r2SCAN predicts that orthorhombic Na$_{5}$VO$_{5}$ in Pbcm has a volume of 13.7 Å³/atom.
r2SCAN predicts that dolomite CaMg(CO$_{3}$)$_{2}$ in R-3 has a density of 2.89 g/cm³, an energy above competing phases of -6 meV/atom and a cohesive energy of 5.92 eV/atom. Experiment gives it a density of 2.8661 g/cm³ (dolomite, 299 K, X-ray).
optB86b-vdW predicts that monoclinic YC in C2/m has a formation energy of -0.34 eV/atom.
at 0 K, r2SCAN predicts that trigonal ordered Ge$_{0.5}$Si$_{0.5}$O$_{2}$ in P3$_{1}$21 has a largest clamped Pockels coefficient r of 0.70 pm/V, a clamped n³r in the best direction of 2.97 pm/V and a largest clamped n³r over the permittivity along the field of 0.58 pm/V.
r2SCAN, from the Fermi surface predicts that orthorhombic HoPtGa in Pnma has a mean plasma frequency of 4.17 eV.
r2SCAN predicts that cubic ZnIn$_{5}$O$_{8}$ in F-43m has a resistivity at 300 K of a square wire 8 nm wide in r2SCAN, with any correction for spin-orbit coupling of 65.9 μΩ cm, a Drude lifetime of the electrons at 300 K in r2SCAN, with any correction for spin-orbit coupling of 20.4 fs, a phonon-limited resistivity at 77 K by Ziman's formula in r2SCAN, with any correction for spin-orbit coupling of 1.07 μΩ cm, a plasma energy in r2SCAN, with any correction for spin-orbit coupling of 3.05 eV, a rise of the phonon-limited resistivity with temperature at 300 K of 0.489 % per K and a ratio of the highest to the lowest resistivity by direction in r2SCAN, with any correction for spin-orbit coupling of 1.00.
HSEsol predicts that triclinic TlTeS in P1 has a net magnetic moment of 0.00 μB/atom.
Meep, on r2SCAN gives orthorhombic La$_{3}$HgO in Imma a wire-grid extinction ratio at 365 nm of 14.7 dB and a wire-grid transmittance at 365 nm of 60 %.
r2SCAN gives rhombohedral InSb$_{2}$Te$_{4}$ in R-3m a shear modulus of 12 GPa and a Young's modulus of 30 GPa.
r2SCAN predicts that TbNb6Sn6 in P6/mmm has a bulk modulus of 126 GPa.
r2SCAN predicts that cubic Bi$_{4}$Ir$_{6}$O$_{19}$ in I23 has a bulk modulus of 120 GPa.
r2SCAN gives gupeiite (Fe$_{3}$Si) a width of the hyperbolic range of photon energy of 0.00 eV, a chroma C* of 8, a lightness L* of 83.8, a redness a* of -3, a yellowness b* of 7 and a least plasma energy over polarisations of 6.29 eV.
HSE06 predicts that orthorhombic AgCdInS$_{3}$ in C222$_{1}$ has a formation energy of -0.63 eV/atom.
r2SCAN+rVV10 gives TlSn2Se3 in Immm a bulk modulus of 51 GPa.
HSEsol gives monoclinic Bi$_{2}$O$_{3}$ a volume of 16.2 Å³/atom. In experiments on it, the volume is 16.51 Å³/atom (diffraction).
Boltzmann equation in PET-MAD, on a structure that the potential relaxed and DFT didn't predicts that rhombohedral LiMgF$_{3}$ in R-3 (temperature: 300) has a mean lattice thermal conductivity at 300 K by the Boltzmann equation in a learned potential of 5.47 W/(m K), a lattice thermal conductivity in its best direction at 300 K by the Boltzmann equation in a learned potential of 6.07 W/(m K), a lattice thermal conductivity in its worst direction at 300 K by the Boltzmann equation in a learned potential of 4.27 W/(m K), a ratio of the best direction's lattice thermal conductivity to the worst's at 300 K by the Boltzmann equation in a learned potential of 1.42, a mean lattice thermal conductivity with one isotope of each element at 300 K by the Boltzmann equation in a learned potential of 5.51 W/(m K) and a mean width of the phonons, as a share of their frequency, at 300 K by the Boltzmann equation in a learned potential of 2.96 %.
r2SCAN predicts that a (11-22) slab of hexagonal MgZr$_{5}$In$_{3}$ in P6$_{3}$/mcm has a work function of 3.98 eV.
r2SCAN predicts that monoclinic Mg$_{2}$RuSi$_{2}$ in C2/m has a shear modulus of 47 GPa and a Young's modulus of 123 GPa.
r2SCAN gives orthorhombic TiMo$_{3}$ in Immm a net magnetic moment of 0.00 μB/atom.
rev-vdW-DF2 gives orthorhombic HfSBr in Pmmn a density of 6.86 g/cm³, an energy above competing phases of 16 meV/atom and a states at Fermi level of 0.35 per eV per atom.
r2SCAN+rVV10 gives anti-Th3P4-type Y$_{4}$Sb$_{3}$ a shear modulus of 36 GPa and a Young's modulus of 93 GPa.
r2SCAN predicts that the (11-20) surface of Ba3MoN3 in P63/m has a surface energy of 0.64 J/m2.
DD-r2SCANH with spin-orbit coupling gives beta-K$_{2}$Hg$_{3}$Ge$_{2}$S$_{8}$ an excess of the least direct gap over the band gap by DD-r2SCANH of 0.63 eV.
r2SCAN+rVV10 gives orthorhombic GaAlO$_{3}$ in Pna2$_{1}$ (remark: without LO-TO splitting) a highest zone-center phonon frequency of 863 cm-1.